HfV (Cmmm), same cell size and shape as TaV by PBE → density of states within about 0.2 eV of the Fermi level 1.800 states/eV per atom, mean Fermi velocity 3.401 10⁵ m/s, spin polarisation near the Fermi level -1.87 %, largest spin moment on one atom 0.367 μB
cubic barium tin oxide by PBEsol (remark: doubtful) → hole mass (harmonic mean over directions) 0.970 m_e
ordered Sc0.5Al0.5N (P3m1), uniaxial strain ε = +1.5% along [0001] by SevenNet-l3i5+D3(BJ) (machine-learned potential) → volume 12.4 Å³/atom
AlCNi3 (Pm-3m), -2.25% biaxial strain in the (001) plane by PBEsol → density of states within about 0.2 eV of the Fermi level 0.395 states/eV per atom, energy relative to the unstrained cell 16.37 meV/atom, mean in-plane stress, positive in tension -11.78 GPa
AlN3ScY (Pm) by PBE → energy of formation -1.43 eV/atom
Bi2FeO6Ru (R3), ε_biax = +1% in the (0001) plane by PBEsol → net moment 0.39 μB/atom
HfZrNb2W2 (Pmma), on the lattice of HfZrV2W2 by r2SCAN → density of states within about 0.4 eV of the Fermi level 0.708 states/eV per atom
AlInMg3O6 (R3m) by SevenNet-0 (machine-learned potential) → energy of formation -2.29 eV/atom
HfWC2 (P4/mmm), on the lattice of HfTiC2 by PBE → density of states within about 0.2 eV of the Fermi level 0.366 states/eV per atom, mean Fermi velocity 7.519 10⁵ m/s, shear modulus (Hill average) 194.7 GPa, Young's modulus (Hill average) 476.4 GPa, elastic constant C11 522.5 GPa, elastic constant C12 228.1 GPa
Ga2In2O8Si (C2/m) by PBEsol → mean electron mass 0.25 m_e
GeSi3O8 (P321) by PBEsol (remark: doubtful) → longest distance from O to its first shell of neighbours 1.756 Å
AsGa4P2Sb (Pmm2) by r2SCAN0 → computed band gap 1.98 eV
HfO6Pb2Zr (P4mm) by revPBE (remark: doubtful: it includes the strain energy of another functional's geometry) → energy of formation -2.33 eV/atom
AgCu3Ni2Sn2 (Amm2), at p = 8 GPa by MACE-MPA-0 (machine-learned potential) → volume 13.9 Å³/atom
F6InMnRb (Imma) by PBE+U → energy of formation -2.95 eV/atom
Fe3N (P6322) by PBE → volume 10.2 Å³/atom; vs experimental value: volume = 10.58 Å³/atom (diffraction)